| Crystal | Symmetry | System | Functional | Remark | Result | lab value |
|---|---|---|---|---|---|---|
| GeSi2C2Sn | Cm | - | DFT (PBE) | - | volume 15.5 Å³/atom | - |
| Sn4SSe6Te | Pm, #6 | - | PBE+D3(BJ) | - | density 5.880 g/cm³; mean distance to the nearest neighbour 2.720 Å; lattice constant a 6.674 Å; lattice constant b 3.838 Å; lattice constant c 12.42 Å; β of the conventional cell 100.4 ° | - |
| Zn7S4Se3 | R3m, #160 | R3m site ordering, fraction of unlike pairs = 29% | Stillinger-Weber (force field) | - | volume 21.1 Å³/atom | - |
| mercury zinc tin oxide HgZnSn2O6 | R3, #146 | +2.4% (0001) biaxial strain, out-of-plane dimension fixed | optB88-vdW | doubtful: the gap is so narrow that the bands may be inverted | hole mass (harmonic mean over directions) 3.176 m_e | - |
| Ga3AlPBi3 | Cm, #8 | - | PET-MAD-S 1.6 (machine-learned potential) | - | lowest optical phonon at the zone centre (negative if imaginary) 37.21 cm⁻¹ | - |
| cinnabar-type mercury selenide | P3221, #154 | (0001) biaxial strain, ε = +2.25% | HSEsol | - | computed band gap 1.25 eV | unstrained HgSe (F-43m): band gap 0.0 eV (zero-gap material) |
| LaAuSn intermetallic | P63mc, #186 | - | DFT (r2SCAN) | - | density 9.553 g/cm³; mean distance to the nearest neighbour 2.939 Å; lattice constant a 4.762 Å; lattice constant c 8.048 Å; mean distance from the Sn site to its 3 nearest neighbours 2.813 Å | a = 4.738, c = 7.863 Å (LiGaGe-type hexagonal, single crystal, 296 K, single-crystal XRD) |
| ordered Sn0.5Ge0.5 | P63mc, #186 | -1.2% strain applied along the [0001] axis | GFN1-xTB (tight binding) | - | energy relative to the unstrained cell 1.153 meV/atom; uniaxial stress, positive in tension -1.105 GPa | - |
| hexagonal GST124 | - | [11-20]–[1-100] shear strain: +3.6% | DFT (PBE) | doubtful | density of states within about 0.2 eV of the Fermi level 0.344 states/eV per atom | - |
| 2H-copper scandium oxide | P63/mmc, #194 | - | DFT (PBE) | without LO-TO splitting | highest zone-center phonon 711 cm-1 | - |
| ordered MoS0.5Se1.5 | P3m1, #156 | - | PBE+D3(BJ) | - | lattice constant a 3.242 Å; lattice constant c 12.54 Å; density 6.703 g/cm³; mean distance to the nearest neighbour 2.485 Å | - |
| ordered Sc0.6In0.4N | I4/mmm, #139 | (001) biaxial strain, ε = +3% | DFT (PBEsol) | - | energy relative to the unstrained cell 21.38 meV/atom; mean in-plane stress, positive in tension 9.203 GPa | - |
| TaMoCo6 intermetallic | P4/mmm, #123 | under an applied pressure of 7.5 GPa | DFT (PBEsol) | - | lattice constant a 5.011 Å; lattice constant c 3.539 Å; density 11.78 g/cm³; mean distance to the nearest neighbour 2.477 Å; shortest distance from Mo to its first shell of neighbours 2.479 Å; longest distance from Mo to its first shell of neighbours 2.505 Å | - |
| δ′-niobium nitride | - | (0001) biaxial strain, ε = -0.8% | MACE-MPA-0 (machine-learned potential) | without LO-TO splitting | highest zone-center phonon 611 cm-1 | - |
| GeSi3 | P2/m | +2.4% biaxial strain in the (001) plane, other dimensions held | GFN1-xTB (tight binding) | - | energy relative to the unstrained cell 14.35 meV/atom; mean in-plane stress, positive in tension 3.922 GPa | - |
| RbAuSe | Cmcm | +3% biaxial strain in the (001) plane | HSE06@PBE | - | computed smallest direct gap 2.863 eV | - |
| VRu2NbO8 | Pm | - | PET-OMat-S (machine-learned potential) | - | lowest optical phonon at the zone centre (negative if imaginary) -95.31 cm⁻¹ | - |
| L12 TaRh3 | Pm-3m | - | DFT (LDA) | - | density of states within about 0.2 eV of the Fermi level 0.518 states/eV per atom; mean Fermi velocity 5.456 10⁵ m/s | - |
| matlockite-type SrFBr | P4/nmm, #129 | - | DFT (PBE) | - | lowest optical phonon at the zone centre (negative if imaginary) 83.38 cm⁻¹; mean electronic relative permittivity 3.167; long-wavelength refractive index (mean over directions) 1.780; birefringence (extraordinary less ordinary index) -0.042 | refractive index 1.728 (powder, at 589 nm, in the basal plane, grain immersion in white light) |
| HgZnSSe | P3m1, #156 | (11-20) biaxial strain, ε = +0.5% | DFT (PBEsol) | - | strain normal to the (11-20) plane -0.546 % | - |
| CdZnTe2 | P3m1 | at 6 GPa | PET-OMat-S+D3(BJ) (machine-learned potential) | - | volume 28.1 Å³/atom | - |
| TaSnSSe3 | - | sheet | DFT (PBE) | - | density of states within about 0.2 eV of the Fermi level 0.396 states/eV per atom | - |
| titanium tin sulfide TiSnS4 | - | sheet, at the lattice parameters of ZrSnS4 | MACE-MPA-0 (machine-learned potential) | - | lowest optical phonon at the zone centre (negative if imaginary) -149.2 cm⁻¹ | - |
| Hf4ZnSn | C2/m | -3% biaxial strain in the (001) plane | DFT (PBEsol) | - | longest distance from Sn to its first shell of neighbours 3.537 Å; strain normal to the (001) plane 3.882 % | - |
| tetragonal bismuth oxybromide | - | - | PBE+D3(BJ) | - | computed band gap 2.17 eV | band gap 2.92 eV (experimental value quoted from Springer Materials) |
| strontium aluminum tantalate | P4/mmm, #123 | - | DFT (PBEsol) | doubtful | hole mass (harmonic mean over directions) 1.242 m_e | - |
| Heusler Ni2MnSn | Fm-3m, #225 | (111) biaxial strain, ε = -1.5% | MACE-MPA-0 (machine-learned potential) | - | volume 13.7 Å³/atom | unstrained Ni2MnSn (Fm-3m): volume 13.91 Å³/atom (diffraction) |
| barium titanium hafnium oxide BaTi2HfO6 | R32, #155 | - | DFT (r2SCAN) | - | magnetic moment 0.19 μB/atom | - |
| alpha-quartz silica | - | - | DFT (r2SCAN) | - | volume 12.6 Å³/atom | volume 12.55 Å³/atom (diffraction) |
| CdZrCSe | P3m1 | +2% uniaxial strain along [0001] | SevenNet-l3i5 (machine-learned potential) | - | volume 24.1 Å³/atom | - |
| Sb2Sr2CaFe2O8 | I4/mmm | - | optB86b-vdW+U | - | magnetic moment 0.52 μB/atom | - |
| rutile iron(II) fluoride | P42/mnm, #136 | [110]–[001] shear strain: +3.38% | DFT (PBE) | without LO-TO splitting | highest zone-center phonon 460 cm-1 | unstrained FeF2 (P42/mnm): highest zone-centre phonon 494 cm⁻¹ (Raman) |